Simulation summary

With DFT (r2SCAN), we obtain for hexagonal ThRhIn in P-62m, No. 189 a mean atomic volume of 22.6 Å3/atom.
With DFT (r2SCAN), we obtain for cubic ScNi2Ge in Fm-3m, No. 225 a mean atomic volume of 13.3 Å3/atom.
In experiments on Sr3SiO5 (P4/ncc), the volume is 14.32 Å³/atom (diffraction). Calculations on Sr3SiO5 in P4/ncc with DFT (r2SCAN) yield a mean atomic volume of 14.5 Å3/atom.
Calculations on rhombohedral NdLu2Ni9 in R-3m, No. 166 with DFT (r2SCAN) yield a mean atomic volume of 14.0 Å3/atom.
Calculations on rhombohedral Mg3TeO6 in R-3, No. 148 with hybrid DFT (HSE06) yield a mean atomic volume of 11.0 Å3/atom.
In the lab, Ni21B6Sb2 (Fm-3m) shows a volume of 10.22 Å³/atom (diffraction). With DFT (r2SCAN), we obtain for τ-Ni21B6Sb2 a mean atomic volume of 10.0 Å3/atom.
With DFT (r2SCAN), we obtain for orthorhombic Sr3Au4Si4 in Immm, No. 71 a mean atomic volume of 22.3 Å3/atom.
With DFT (r2SCAN), we obtain for rhombohedral Ta2W5 in R-3m, No. 166 a mean atomic volume of 16.4 Å3/atom.
Calculations on rhombohedral Sr14Sn3As12 in R3, No. 146 with DFT (r2SCAN) yield a mean atomic volume of 29.8 Å3/atom.
With r2SCAN+rVV10, we obtain for tetragonal Sr8As5I in I-4, No. 82 a mean atomic volume of 30.9 Å3/atom.
With DFT (r2SCAN), we obtain for hexagonal ZrAgCd in P6_3/mmc, No. 194 a mean atomic volume of 19.6 Å3/atom.
Measurements on BaPuO3 (Pnma) find a volume of 16.84 Å³/atom (diffraction). With DFT (r2SCAN), we obtain for orthorhombic BaPuO3 in Pnma, No. 62 a mean atomic volume of 16.9 Å3/atom.
With HSE06+D3, we obtain for orthorhombic B31AsN32 in Imm2, No. 44 a mean atomic volume of 9.0 Å3/atom.
Calculations on cubic ordered Zr0.0625Ti0.9375N in Im-3m, No. 229 with DFT (r2SCAN) yield a mean atomic volume of 9.7 Å3/atom.
Calculations on monoclinic GeSbSe in C2/m, No. 12 with r2SCAN+rVV10 yield a mean atomic volume of 28.3 Å3/atom.
Calculations on tetragonal HfAl2Ge in I-4m2, No. 119 with r2SCAN+rVV10 yield a mean atomic volume of 16.6 Å3/atom.
Calculations on orthorhombic Mg2ZnSe2S in Cmc2_1, No. 36 with r2SCAN+rVV10 yield a mean atomic volume of 23.6 Å3/atom.
When Co2VSn (Fm-3m) is measured, the volume is 13.46 Å³/atom (diffraction). With DFT (r2SCAN), we obtain for L21 Co2VSn a mean atomic volume of 13.3 Å3/atom.
Calculations on monoclinic ScCo3Zn9 in C2/m, No. 12 with DFT (r2SCAN) yield a mean atomic volume of 13.8 Å3/atom.
Calculations on monoclinic Ba3InN in C2/m, No. 12 with r2SCAN+rVV10 yield a mean atomic volume of 35.2 Å3/atom.
With DFT (r2SCAN), we obtain for orthorhombic Ti2Zn3Al3 in Pmmm, No. 47 a mean atomic volume of 14.9 Å3/atom.
With DFT (r2SCAN), we obtain for Pt3Sn2Sb4 in Pm a mean atomic volume of 23.7 Å3/atom.
Experimentally, CuIr2S4 (Fd-3m) has a volume of 17.05 Å³/atom (295 K, diffraction). With DFT (r2SCAN), we obtain for thiospinel CuIr2S4 a mean atomic volume of 17.1 Å3/atom.
Calculations on rhombohedral Zr4C3N in R-3m, No. 166 with DFT (r2SCAN) yield a mean atomic volume of 12.8 Å3/atom.
Experimentally, KTaO3 (Pm-3m) has a volume of 12.69 Å³/atom (298 K, diffraction). Calculations on orthorhombic KTaO3 in Pnma, No. 62 with DFT (r2SCAN) yield a mean atomic volume of 15.2 Å3/atom.
Calculations on triclinic Ca2AlTiSi2O9F in P1, No. 1 with DFT (r2SCAN) yield a mean atomic volume of 11.2 Å3/atom.
With r2SCAN+rVV10, we obtain for In2MoO6 in P321 a mean atomic volume of 12.1 Å3/atom.
Experiment gives Rb3Ta(O2)4 (I-42m) a volume of 16.76 Å³/atom (diffraction). Calculations on tetragonal Rb3Ta(O2)4 in I-42m, No. 121 with r2SCAN+rVV10 yield a mean atomic volume of 16.2 Å3/atom.
Experimentally, CrVO4 (Cmcm) has a volume of 11.38 Å³/atom (diffraction). With r2SCAN+rVV10, we obtain for orthorhombic CrVO4 a mean atomic volume of 11.3 Å3/atom.
Calculations on rhombohedral ErCu3Se3 in R-3, No. 148 (no spin) with DFT (r2SCAN) yield a mean atomic volume of 19.4 Å3/atom.
Calculations on TiNi6Zn in Cmmm with DFT (r2SCAN) yield a mean atomic volume of 11.3 Å3/atom.
With DFT (r2SCAN), we obtain for tetragonal Th2Pd2Sb in P4/mbm, No. 127 a mean atomic volume of 24.0 Å3/atom.